Computed values

Task: estimate the r2SCAN meta-GGA result for HfTaTe (P4/nmm).
Answer: spin polarisation of the current, negative for the minority spin 0.0 %, lowest plasma frequency of any direction 1.64 eV, highest plasma frequency of any direction 3.54 eV, resistivity times mean free path 21.1 10⁻¹⁶ Ω m², resistivity times mean free path, along the best axis 15.7 10⁻¹⁶ Ω m² and resistivity times mean free path, along the worst axis 67.9 10⁻¹⁶ Ω m²

Task: estimate the r2SCAN meta-GGA result for cubic Cd2Pb (Fm-3m, #225).
Answer: net magnetic moment 0.00 μB/atom

Task: estimate the DFT (PBEsol) result for orthorhombic PaWBeB (P2_12_12_1, #19).
Answer: formation energy -0.16 eV/atom

Q: What does r2SCAN meta-GGA give for orthorhombic LiSr2NF2 (Immm, #71)?
A: The computed band gap is 1.41 eV.

Task: estimate the PBEsol, harmonic result for tetragonal Th2Au2Cd (P4/mbm, #127) (element: Au).
Answer: lowest optical phonon at Γ (negative if imaginary) by PBEsol 52 cm⁻¹, highest phonon at Γ without the LO shift by PBEsol 139 cm⁻¹, lowest phonon among the waves that double the cell (negative if imaginary) by PBEsol 11 cm⁻¹, most imaginary phonon (negative, or 0 if there is none) by PBEsol 0 cm⁻¹, top of the phonon spectrum by PBEsol 139 cm⁻¹ and mean phonon frequency by PBEsol 82 cm⁻¹

Task: estimate the Boltzmann equation in r²SCAN result for orthorhombic LiAlP2S6 (Fdd2, #43) (temperature: 300).
Answer: mean lattice thermal conductivity in r2SCAN at 300 K 1.19 W/(m K), lattice thermal conductivity in its worst direction at 300 K by the Boltzmann equation in r2SCAN 0.74 W/(m K), ratio of the best direction's lattice thermal conductivity to the worst's at 300 K by the Boltzmann equation in r2SCAN 2.12, mean width of the phonons, as a share of their frequency, at 300 K by the Boltzmann equation in r2SCAN 7.2 % and share of the lattice thermal conductivity that is tunnelling between modes at 300 K by the Boltzmann equation in r2SCAN 28 %

Task: estimate the HSE06 hybrid DFT result for rhombohedral rubidium iodate (R3m, #160).
Answer: computed least direct gap 3.78 eV and computed band gap with spin-orbit coupling 3.59 eV
When RbIO3 (R3m) is measured, the band gap is 4.0 eV (powder) and the optical gap is 4.0 eV (at an unstated temperature).

Task: estimate the vdW-DF3-opt2 result for cubic TiIrP (F-43m, #216).
Answer: volume 16.0 Å³/atom

Task: estimate the evGW0 from r²SCAN result for NaLiNb2O6 (Pc).
Answer: least direct gap by evGW0 5.21 eV

Q: What does HSE06 hybrid DFT give for PbBiO2Cl (Cmcm)?
A: The computed band gap is 3.16 eV.
Measurements on it find an optical gap of 2.45 eV (at an unstated temperature, by diffuse reflectance, on a powder).

Q: What does r²SCAN+rVV10 give for tetragonal Sc2BC2 (I4/mmm, #139)?
A: The formation energy is -0.72 eV/atom.

Task: estimate the anisotropic Eliashberg theory in PBEsol result for rhombohedral Th2TlSb (R-3m, #166).
Answer: superconducting temperature by anisotropic Eliashberg theory 0.0 K

Q: What does r2SCAN meta-GGA give for cubic LaRhSi (P2_13, #198)?
A: The density is 6.86 g/cm³, the energy above competing phases is -35 meV/atom, the cohesive energy is 5.73 eV/atom and the states at Fermi level is 0.31 per eV per atom.

Q: What does DFT (PBEsol) give for trigonal KTi2N3 (P-3m1, #164)?
A: The net magnetic moment is 0.00 μB/atom.

Q: What does r²SCAN, averaged at 300 K give for α-lithium gallate?
A: The mean hole mass is 1.56 mₑ.

Task: estimate the HSE06 hybrid DFT result for monoclinic Li5ZrTaO7 (C2/m, #12).
Answer: computed band gap 5.29 eV

Q: What does DFT (PBEsol) give for hexagonal YPt2In (P6_3/mmc, #194)?
A: The volume is 19.7 Å³/atom.

Q: What does HSE06, on the structure from r²SCAN+rVV10, of the electrons alone, at long wavelengths give for alpha-GeTe (R3m)?
A: The refractive index in HSE06 is 5.645 and the birefringence in HSE06 is 0.646.
Measurements on it find a refractive index of 6.

Task: estimate the DFT (PBEsol) result for cubic Au3TaTe4 (P-43m, #215).
Answer: computed least direct gap 1.32 eV

Task: estimate the r2SCAN meta-GGA result for tetragonal BaTl2Pb2 (I4/mmm, #139).
Answer: width of the hyperbolic range of photon energy 0.00 eV, chroma C* 5, lightness L* 79, redness a* 2, yellowness b* -5 and least plasma energy over polarisations 3.49 eV

Q: What does r²SCAN+rVV10 give for Li2GeTe2 (Pmn21)?
A: The volume is 23.7 Å³/atom.

Task: estimate the PET-OMat, by classical dynamics at 300 K result for VNiP (P-62m) (temperature: 1600).
Answer: linear thermal expansion at 300 K in dynamics under a universal potential 11.8 10⁻⁶/K

Task: estimate the HSE06 with spin-orbit coupling result for tetragonal LaBiO2Te (I4mm, #107).
Answer: share of the conduction edge's spins on one axis in HSE06 50 %, spin splitting at the conduction edge in HSE06 17 meV, band gap with spin-orbit coupling in HSE06 1.03 eV, spin splitting at the valence edge in HSE06 0.000 meV, Rashba coefficient of the conduction edge in HSE06 0.68 eV Å and Rashba coefficient of the valence edge in HSE06 0.00 eV Å

Task: estimate the r²SCAN+rVV10 result for WO2F2·H2O (Pmn21).
Answer: formation energy -2.02 eV/atom

Task: estimate the a learned potential, quasi-harmonic to first order, on a structure that the potential relaxed and DFT didn't result for Sc2CSb (P63/mmc).
Answer: thermal expansion along c at 300 K by a learned potential 10.9 10⁻⁶/K

Task: estimate the HSE06 hybrid DFT result for orthorhombic RbAuTe (Pmma, #51).
Answer: computed least direct gap 1.96 eV

Task: estimate the r²SCAN+D4 result for hexagonal antimony triiodide (P6_3/mmc, #194).
Answer: density-of-states mass of the electrons 8.24 mₑ, electrons' least distance to the next band, among the states near their edge 0.00 eV, electron mass in the lightest direction 0.46 mₑ, electron mass in the heaviest direction 16.84 mₑ, electrons' distance to the next band at their edge 0.00 eV and density-of-states mass of the holes 2.92 mₑ

Q: What does r²SCAN+rVV10 give for trigonal Zr2(CN2)N2 (P-3m1, #164)?
A: The net magnetic moment is 0.00 μB/atom.

Task: estimate the r²SCAN, from the optical spectrum result for hexagonal LuPdPb (P-62m, #189).
Answer: plasma energy of the free electrons 3.41 eV

Task: estimate the a learned potential, at 300 K with vibrations, on a structure that the potential relaxed and DFT didn't result for cubic Li4Rh7P6 (Im-3m, #229).
Answer: volume at 300 K with vibrations by a learned potential 13.45 Å³ per atom

Q: What does r²SCAN+rVV10 give for SrY2Te4 (P2/m)?
A: The density is 5.05 g/cm³, the energy above competing phases is 17 meV/atom and the cohesive energy is 4.71 eV/atom.

Q: What does r2SCAN meta-GGA give for RhOF (Pmn21)?
A: The density is 6.86 g/cm³, the energy above competing phases is 14 meV/atom and the cohesive energy is 4.34 eV/atom.